SnSi3O8 (space group Immm) by DFT-PBEsol (remark: doubtful: it includes the strain energy of another functional's geometry) => formation enthalpy -2.37 eV/atom
CaNaO2 (space group P4/mmm) by DFT-PBEsol => bulk elastic modulus 82 GPa
Mn3Co6Ga2Si (space group I4/mmm), -1% biaxial strain in the (001) plane by DFT-PBEsol => theoretical band gap 0.00 eV
Mn (space group P4132) by DFT-PBE => electronic DOS in a window of about ±0.4 eV centered on the Fermi energy 1.458 states/eV per atom
Pt3S2Se4 (space group P-3m1) by r²SCAN+rVV10 (remark: doubtful) => electronic DOS in a window of about ±0.2 eV centered on the Fermi energy 0.136 states/eV per atom
Cu2As2O7 (space group C2), +2% biaxial strain in the (100) plane by DFT-PBE (remark: not the ground state) => longest As–neighbour distance in the first coordination sphere 1.769 Å, relative change in the (100) interplanar spacing -1.018 %
Heusler AlTaRu2 (space group Fm-3m) by SCAN => volume 14.4 Å³/atom
K3TaO8 (space group I-42m), +1.5% biaxial strain in the (001) plane, other dimensions held by HSE06@PBE => theoretical band gap 5.57 eV
Cd5SeTe4 (space group R3m), +1.6% biaxial strain in the (0001) plane, other dimensions held by r²SCAN+rVV10 => theoretical band gap 0.82 eV; vs experiment: unstrained Cd5SeTe4 (alloy, F-43m): band gap = 1.43 eV (photoluminescence)
BaBeS4 (space group P21/c) by DFT-PBE (remark: doubtful) => hole eff. mass (directional harmonic avg.) 0.433 m_0
zinc-blende GaAs by DFT (r2SCAN) => theoretical band gap 0.94 eV; vs experiment: band gap = 1.43 eV (bulk)
K2PbWF12 (space group Cmmm) by PET-MAD-S 1.6 (machine-learned potential) (remark: without LO-TO splitting) => ω_max(Γ) 762 cm^-1
KTlCl2 (space group P-3m1), on the lattice of KTlBr2 by PBE0@PBE => theoretical band gap 5.41 eV
LaIrP (space group I41md), -1.5% biaxial strain in the (110) plane by PET-OMAD-S (machine-learned potential) => lowest q = 0 optical phonon frequency ν_opt (minus sign if imaginary) 10.70 cm^-1
GaPO4 (space group I-4) by GLLB-SC (remark: doubtful) => hole eff. mass (directional harmonic avg.) 5.779 m_0
Co3Cu4Pt (space group P3m1), +1.6% biaxial strain in the (0001) plane by EAM (force field) => E(ε) − E(0) 5.038 meV atom⁻¹, average in-plane stress (tensile positive) 4.102 GPa
SnPbGeSi (space group Pmm2) by DFT-PBEsol => unit-cell parameter a 4.343 Å, cell length b 4.349 Å, unit-cell parameter c 18.48 Å, density ρ 6.088 g/cm^3, mean NN distance 2.650 Å, shortest Pb nearest-neighbour distance 2.670 Å
Al2PBr (space group R-3m), at 1 GPa by DFT-PBE => volume 20.3 Å³/atom
Hg2SSe (space group P3m1), +2% biaxial strain in the (0001) plane by Stillinger-Weber (force field) => volume 27.1 Å³/atom
MnFe2Co2 (space group Fmmm), +2.25% biaxial strain in the (001) plane, other dimensions held by MACE-MPA-0 (machine-learned potential) (remark: doubtful: it relaxed to a cell whose proportions differ from the given one's by over 8%) => E(ε) − E(0) 11.49 meV atom⁻¹, average in-plane stress (tensile positive) 6.891 GPa
KLiSnN2 (space group P-4m2), +0.5% biaxial strain in the (100) plane by PET-OMat-S (machine-learned potential) (remark: without LO-TO splitting) => ω_max(Γ) 524 cm^-1
paraelectric LiNbO3 by DFT-PBE (remark: without LO-TO splitting) => ω_max(Γ) 849 cm^-1; vs experiment: LiNbO3 (R-3): highest zone-centre phonon = 738 cm⁻¹ (powder, Raman scattering)
CuZnSe2 (space group R3m), +2% biaxial strain in the (0001) plane by DFT-PBE => electronic DOS in a window of about ±0.2 eV centered on the Fermi energy 0.563 states/eV per atom, average electron speed at the Fermi level 4.047 10⁵ m/s, E(ε) − E(0) 5.737 meV atom⁻¹, average in-plane stress (tensile positive) 2.082 GPa
NaAgCl2 (space group P4/mmm) by PET-MAD-S 1.6 (machine-learned potential) => formation enthalpy -1.38 eV/atom